The (001) surface of WPt2 (space group Immm) was studied in RPBE, where its surface formation energy equals 2.07 J/m2. MnPdTe4 (space group C2/m) was studied in r²SCAN (remark: the magnetic order is undecided), where its maximum on-site magnetic moment equals 3.71 Bohr magnetons, its saturation magnetization equals 0.00 T, its magnitude of the spin polarisation of the Fermi-level density of states equals 0.00 % and its energy gain of the FM state over the most stable alternative spin configuration equals -2 meV per magnetic atom. Within r2SCAN+rVV10, In2Zr3Te6 (space group C2/m) is found to have a magnetic moment per atom of 0.00 μB per atom. Within r²SCAN, RbLiMgO2 (space group C2/m) is found to have a bulk modulus K of 59 GPa. CaNi4P3 (space group P4/mmm) was studied in r2SCAN+rVV10, where its magnetic moment per atom equals 0.00 μB per atom. Within r²SCAN, W4B3 (space group Pc) is found to have a D_calc of 15.92 g/cc, an energy relative to the most stable decomposition products of -6 meV atom⁻¹, a crystal binding energy relative to isolated atoms of 7.54 eV atom⁻¹ and a density of states at the Fermi level of 0.36 per eV per atom. wurtzite CdTe (space group P63mc) (start: r²SCAN) was studied in G₀W₀@r2SCAN, where its lowest direct E_g^QP (G0W0 from r2SCAN) equals 1.85 eV and its G₀W₀/r²SCAN gap difference E_g(direct) − E_g(fundamental) equals 0.00 eV. Experimentally, CdTe (P63mc) has a band gap of 1.47 eV (film, UV-Vis absorption). Within HSE, CdSiAsP (space group Cc) is found to have a volume of 22.6 Å³/atom. Within HSE, Cu2MgGeSe4 (space group I-42m) is found to have a hole Fermi surface complexity factor (HSE06) of 1.2, a smallest eigenvalue of the HSE06 hole effective mass tensor of 0.75 mₑ, a HSE06 hole effective mass along the heaviest direction of 0.82 mₑ, a min[E_VB1(k) − E_VB2(k)] for the top two valence bands near the VBM (HSE06) of 0.02 eV, an assured valence-band Fermi surface complexity factor N_v*K* from HSE06 of 1.2 and an assured DOS mass m_d* for holes from HSE06 of 0.87 mₑ. the Zr5Ir3 (0001) surface (space group P6122) was studied in r²SCAN, where its electron work function equals 3.41 eV. Hg8Pb (space group I4/mmm) was studied in r2SCAN+rVV10, where its magnetic moment per atom equals 0.00 μB per atom. Within DFT-LDA, the iron interstitial in Ti2TaC2 (space group C2/c) is found to have a single-atom iron binding energy in the host of -2.22 eV, a partial atomic volume of a single added Fe atom of 9.9 Å³ and a M_tot(host cell + one Fe atom) − M_tot(host cell) of 0.00 Bohr magnetons. Interstitial H in In3GaO6 (space group Ia-3) was studied in derived from HSE06, and from a hydrogen-like model (on r2SCAN's band mass), and from the study of a defect (r2SCAN, against HSE06's band edges), where its ΔE_f(H⁺) for E_F at the donor level of hydrogen equals 0.97 eV. half-Heusler TaRhSn was studied in DD-r2SCANH with spin-orbit coupling, where its computed E_gap equals 1.36 eV. Within r2SCANh, Mg16Zn8PoSe15S8 (space group P1) is found to have a computed E_gap of 3.42 eV. Within r²SCAN, TbScGe (space group I4/mmm) is found to have a D_calc of 6.57 g/cc, an energy relative to the most stable decomposition products of -30 meV atom⁻¹ and a density of states at the Fermi level of 0.54 per eV per atom.